Simulation summary

CoPd (P-3m1), (10-10) surface, 6.8 Å film
functional: MEAM (force field)
surface energy: 1.76 J/m^2

hexagonal GaHf (P6̄m2), (112̄0) facet, 7.8 Å thick
functional: r2SCAN
calculated band gap: 0.00 eV

trigonal SnCdSrH₂ (P3m1)
functional: RPBE
lowest zone-center optical phonon frequency (negative if imaginary): 69.65 cm⁻¹

hexagonal NbTaCN (P6₃mc), biaxially strained by -0.8% in the (0001) plane
functional: PBEsol
remark: doubtful: the average over energy may be far from the value at the Fermi level itself, and can even change the other way
density of states within about 0.4 eV of the Fermi energy: 0.299 states/eV per atom

tetragonal sodium iron arsenide (P4/nmm), neutral V_Na, simulation box of 24 atoms
functional: LAK
remark: doubtful: the cells may be in different spin or electronic states, so their differences needn't come from the stated change
M_tot per cell: 24.5 μ_B

tetragonal chalcocite (dicopper sulfide), (001) facet, 10.4 Å thick
functional: PBEsol
surface energy: 0.62 J/m^2

rhombohedral CrTiCN (R3m)
functional: MACE-MPA-0 (machine-learned potential)
remark: not the ground state
cell volume per atom: 8.8 Å³/atom

wurtzite SiGe, (112̄0) facet, 3.9 Å film with H-terminated surfaces
functional: r2SCAN
E_vac − E_CBM: 2.36 eV

orthorhombic RuTiCaSrO₆ (Pmmm)
functional: r2SCAN+rVV10
magnetic moment per atom: 0.09 Bohr magnetons per atom

Ti2NbN3 (I4/mmm), (001) surface, 19.2 Å film
functional: PET-MAD-S 1.6 (machine-learned potential)
surface energy: 1.35 J/m^2

tetragonal SnSrN₂ (P4/nmm), (100) facet, 4.0 Å thick
functional: PBE
E_vac − E_CBM: 3.04 eV

orthorhombic Pt₄ZnLa (Cmmm)
functional: SevenNet-l3i5 (machine-learned potential)
cell volume per atom: 18.8 Å³/atom

monoclinic PdPt₃Si₄ (Pm), Ga_Si (site 3 of 4), 1 out of 16
functional: optB88-vdW
density of states within about 0.4 eV of the Fermi energy: 0.245 states/eV per atom

tetragonal Al₂AgTi (P4/mmm), neutral V_Ag, simulation box of 32 atoms
functional: RPBE
density of states within about 0.4 eV of the Fermi energy: 0.532 states/eV per atom

rutile VO2 (P42/mnm), (001) surface, 7.0 Å film
functional: vdW-DF
surface energy: 1.42 J/m^2

orthorhombic tridymite (silicon(IV) oxide) (C222₁), (110) facet, 4.4 Å thick
functional: PBEsol
calculated band gap: 5.31 eV
measured: SiO2 (P3221): optical gap = 8.5 eV (the onset of absorption, not the exciton's peak, at 80 K, by optical absorption, on a single crystal)

tetragonal Al₅PAs₄ (I4̄m2)
functional: PET-MAD-S 1.6 (machine-learned potential)
arithmetic mean of the Voigt and Reuss shear moduli: 41.23 GPa
Hill Young's modulus EH: 103.3 GPa
elastic constant C11: 133.2 GPa
elastic constant C12: 24.93 GPa
elastic constant C13: 51.37 GPa
elastic constant C33: 106.5 GPa

InAl3O6 (R3), neutral In-on-Al antisite (site 2 of 3), 40-atom cell, from the pure elements
functional: MACE-MPA-0 (machine-learned potential)
E_f: 4.38 eV

ZrSi2 (Cmcm), neutral Zr vacancy, 30-atom cell, Si-rich
functional: SevenNet-l3i5 (machine-learned potential)
E_f: 1.98 eV

m-zirconium oxide, (010) facet, 10.5 Å thick
functional: LDA
E_vac − E_VBM: 4.00 eV

trigonal GaInScN₃ (P3m1), Al_Ga, 1 out of 4
functional: PBEsol
a: 3.153 Å
lattice parameter c: 7.621 Å
mean distance between the dopant and its 6 nearest neighbours: 2.129 Å
change in average atomic volume: -0.745 %

pyrite-type ruthenium(IV) sulfide (Pa3̄), Se_S, 1 out of 32
functional: r2SCAN
a: 5.643 Å
mean distance between the dopant and its 4 nearest neighbours: 2.379 Å
change in average atomic volume: 0.549 %

spinel CdIn2O4 (Fd-3m), neutral Cd vacancy, 28-atom cell
functional: PBE
average outward relaxation of the first-neighbor shell around the defect: 0.124 Å
largest host-atom relaxation distance: 0.133 Å

monoclinic Ga₅P₃AsSb (Cm), neutral V_Ga (site 5 of 5), 30-atom supercell, elemental reference states
functional: r2SCAN
remark: doubtful
E_f: 2.12 eV